Simulation summary

Calculations on monoclinic hafnium(IV) oxide [P2₁/c] (at 2 GPa) with DFT-LDA yield a calculated Eg (direct) of 4.172 eV. In experiments on HfO2 (monoclinic, P21/c) at ambient pressure, the smallest direct gap is 5.61 eV (powder, 300 K, diffuse reflectance).

Calculations on Pt₂ZrSSe₅ [P3m1] with rVV10 (remark: without LO-TO splitting) yield a highest phonon wavenumber at q = 0 (without LO–TO splitting) of 293 1/cm.

Calculations on Ga₂InZr₆N₃ [C2/m] with optB86b-vdW (remark: doubtful: it includes the strain energy of another functional's geometry) yield a ΔEf of -1.22 eV atom⁻¹.

With HSE12s, we obtain for rubidium aluminium molybdate [P3̄m1] a calculated Eg (direct) of 5.632 eV.

With DFT (PBEsol), we obtain for CuMgCa [I4mm] a ρ(300 K) of 14.5 micro-ohm cm.

With PET-OMAD-S (machine-learned potential), we obtain for tantalum diboride [R3̄m] a ΔEf of -0.42 eV atom⁻¹. In the lab, TaB2 (P6/mmm) shows a formation enthalpy of -50 kcal/mol (298 K).

With PET-OMat-S (machine-learned potential), we obtain for HgCd4S2Se3 [R3m] (remark: without LO-TO splitting) a highest phonon wavenumber at q = 0 (without LO–TO splitting) of 264 1/cm.

With DFT (PBEsol), we obtain for MoAg [Amm2] a ρ(300 K) of 60.8 micro-ohm cm.

With BEEF-vdW, we obtain for CaBaSbF [P4/nmm] a Hill shear modulus of 13.74 GPa, a VRH-averaged elastic modulus E of 35.59 GPa, a c11 of 54.12 GPa, a c12 of 16.37 GPa and a c13 of 21.80 GPa.

Calculations on Au₂CuAg [Pmm2] with r2SCAN+rVV10 yield an atomic volume of 15.8 Å³ per atom.

With DFT (PBEsol), we obtain for LaYPt2 [Amm2] an atomic volume of 22.9 Å³ per atom.

Calculations on cassiterite (tin(IV) oxide) (-1% biaxial strain in the (100) plane) with LC-ωPBE yield a calculated band gap of 8.57 eV. As measured, unstrained SnO2 (P42/mnm) has a band gap of 3.6 eV (300 K, optical).

With vdW-DF, we obtain for NbLaCa₂O₆ [I4/m] (remark: doubtful: it includes the strain energy of another functional's geometry) a ΔEf of -3.18 eV atom⁻¹.

Calculations on MgScInSi [Pmmm] with r2SCAN meta-GGA yield a ΔEf of -0.33 eV atom⁻¹.

Calculations on L12 Pd₃Cr (-1.5% uniaxial strain along [001], other dimensions held) with DFT-LDA yield an electronic DOS in a window of about ±0.4 eV centered on the Fermi energy of 1.198 states/eV per atom and a largest local spin magnetic moment μ_spin of 2.814 Bohr magnetons.

Calculations on 3R β-CuCNS with HSE06 hybrid DFT yield a calculated band gap of 3.44 eV. Measurements on it find an optical gap of 3.6 eV (β, p-type, absorption edge at 345 nm, diffuse reflectance).

With HSE06 hybrid DFT, we obtain for Zn₄BeSeTe₄ [Imm2] a calculated Eg (direct) of 2.348 eV.

Calculations on MgBe2SeS2 [Cc] with r2SCAN meta-GGA yield a frequency of the highest optical mode at Γ in the computed cell of 551.8 1/cm and a ΔH_mix relative to MgBe₂Se₃ (Cc) and MgBe₂S₃ (Cc) of 3.554 meV/atom.

Calculations on In5GaAs2Sb4 [C2] (+4.5% biaxial strain in the (001) plane, other dimensions held) with DFT (PBEsol) yield an E_strain of 39.47 meV/atom and a direction-averaged in-plane stress σip (positive for tension) of 4.044 GPa.

Calculations on Al₃In₄P₂Sb₅ [R3m] (on the lattice of In4Al3As2Sb5) with MACE-MPA-0 (machine-learned potential) (remark: without LO-TO splitting) yield a highest phonon wavenumber at q = 0 (without LO–TO splitting) of 365 1/cm.

Calculations on AgAu₅ [P4/mmm] with r2SCAN+rVV10 (remark: doubtful) yield an electronic DOS in a window of about ±0.2 eV centered on the Fermi energy of 0.238 states/eV per atom.

With DFT (PBEsol), we obtain for zinc silicon nitride [P3m1] (-0.75% uniaxial strain along [11-20]) an atomic volume of 10.4 Å³ per atom.

Calculations on Hf2TaIrO8 [Cmm2] with PET-OMAD-S (machine-learned potential) yield an atomic volume of 11.8 Å³ per atom.

Calculations on PtCo₂Ti [P4/mmm] (-0.75% biaxial strain in the (001) plane) with WC yield a total magnetic moment per atom of 0.44 Bohr magnetons per atom.

Calculations on N₄S₅ [P2₁] with vdW-DF-C09 (remark: doubtful) yield a harmonic average of the effective mass of holes over crystal directions of 2.158 mₑ.

With r2SCAN meta-GGA, we obtain for Al₃InP₂As₂ [R3m] (at 2 GPa) a volume change of -2.432 %.

Calculations on Ga₅InP₃As₃ [P3m1] (on the lattice of InGa5P3Sb3) with HSE06 hybrid DFT yield a calculated Eg (direct) of 0.340 eV.

With PET-OMat-S (machine-learned potential), we obtain for VHfGe₄ [C2/m] a ΔEf of -0.17 eV atom⁻¹.

Calculations on alpha-germanium(II) selenide [Pnma] (-0.5% biaxial strain in the (001) plane) with DD-r2SCANH yield a calculated Eg (direct) of 1.416 eV. In the lab, unstrained GeSe (orthorhombic layered, Pnma) shows a smallest direct gap of 1.21 eV (300 K, photoreflectance).

With TM, we obtain for WPd2 [I4/mmm] an atomic volume of 15.0 Å³ per atom.

With WC, we obtain for Pt₄Rh₃Ru [P4/mmm] (on the lattice of RuRh3Al4) an electronic DOS in a window of about ±0.2 eV centered on the Fermi energy of 1.295 states/eV per atom.

Calculations on Rb3CO3F [P63/m] with SevenNet-0 (machine-learned potential) yield a Hill shear modulus of 4.89 GPa, a VRH-averaged elastic modulus E of 13.58 GPa, a c11 of 42.42 GPa, a c12 of 13.89 GPa, a c13 of 11.53 GPa and a c33 of 27.83 GPa.